Within DFT (r2SCAN), TiTa2NbN4 [I-4m2, No. 119] (in the unit cell of TiTa2NbC4) is found to have a D(E) averaged from about 0.2 eV below to about 0.2 eV above EF of 0.473 states/eV per atom.
Within DFT (PBEsol), hexagonal PdTe (under biaxial strain of -0.75% in the (0001) plane) (remark: doubtful: the k-mesh, or the interpolation on it, may be too coarse) is found to have a free-carrier plasma energy averaged over all directions of 5.819 eV, a Drude plasma frequency for light polarized in the basal plane of 5.269 eV, a Drude plasma frequency for light polarized along c of 6.786 eV, a mean ρ0 × λ over crystal directions of 9.857 10⁻¹⁶ Ω m², a ρ0λ within the basal plane of 12.55 10⁻¹⁶ Ω m² and a (ρλ)_c of 6.898 10⁻¹⁶ Ω m².
Within DFT (PBEsol), SrCaFe4As4 [Cmmm] is found to have an average distance between Ca and its 16 nearest neighbours of 3.226 Å.
Within DFT (r2SCAN), cubic V3Si (external pressure of 9 GPa) is found to have a D(E) averaged from about 0.2 eV below to about 0.2 eV above EF of 1.393 states/eV per atom.
AlB2-type MgB2 [P6/mmm, No. 191] was studied in LDA (VWN), where its calculated Eg equals 0.00 eV. In experiments on MgB2 (P6/mmm), the band gap is 0 eV (a metal, no gap).
cubic diamond (C) (+1.6% equibiaxial strain in (001), other strain components zero) was studied in RPBE, where its strain energy per atom equals 9.561 meV/atom and its mean in-plane stress (negative in compression) equals 17.22 GPa.
Within DFT (PBEsol), TaMoC2 [P-3m1, No. 164] is found to have a lowest zone-centre optic mode frequency (negative when imaginary) of 145.6 cm^-1, a 300 K lattice-scattering resistivity in the basal plane of 36.46 μΩ cm, a ρc (phonon-limited, 300 K) of 40.92 μΩ cm, an electron-phonon mass enhancement parameter λ of 0.920 and an electron mean free path at 300 K of 2.623 nm.
CdSe [Fm-3m, No. 225] was studied in WC (remark: doubtful), where its D(E) averaged from about 0.2 eV below to about 0.2 eV above EF equals 0.204 states/eV per atom.
Within DFT (PBE), rocksaline MgMoN2 (under biaxial strain of +2% in the (0001) plane) is found to have a calculated Eg of 0.38 eV.
Within DFT (PBE), NiCu2In [F-43m, No. 216] (in the unit cell of NiCu2Al) is found to have a D(E) averaged from about 0.2 eV below to about 0.2 eV above EF of 0.379 states/eV per atom, an average band velocity magnitude at EF of 8.815 10⁵ m/s and a largest local spin magnetic moment μ_spin of 0.000 μB.
L10 PtZn (external pressure of 2.5 GPa) was studied in PET-OMAD-S (machine-learned potential), where its volume per atom equals 13.8 Å^3/atom. As measured, PtZn (P4/mmm) at ambient pressure has a volume of 14.40 Å³/atom (diffraction).
Within DFT (PBEsol), L12 Pt3In [Pm-3m, No. 221] (under biaxial strain of -1% in the (001) plane) is found to have a D(E) averaged from about 0.2 eV below to about 0.2 eV above EF of 0.730 states/eV per atom, an average band velocity magnitude at EF of 3.979 10⁵ m/s, a free-carrier plasma energy averaged over all directions of 4.974 eV, a Drude plasma frequency for light polarized in the basal plane of 5.052 eV, a Drude plasma frequency for light polarized along c of 4.816 eV and a mean ρ0 × λ over crystal directions of 9.375 10⁻¹⁶ Ω m².
Within SevenNet-0 (machine-learned potential), Co2P [Fm-3m, No. 225] is found to have a formation energy per atom of -0.57 eV/atom. Measurements on Co2P (Pnma) find a formation enthalpy of -46.9 kcal/mol (298 K).
HfSiSe [P4/nmm] (on the lattice of HfSiS) was studied in DFT (PBEsol), where its ⟨dNN⟩ equals 2.596 Å and its ⟨d⟩ from the Se site to its 5 NNs equals 2.694 Å.
Within vdW-DF, Ga2AlP2N [Cm, No. 8] is found to have a formation energy per atom of -0.55 eV/atom.
InP3 [R-3m] was studied in DFT (r2SCAN), where its D(E) averaged from about 0.2 eV below to about 0.2 eV above EF equals 0.101 states/eV per atom.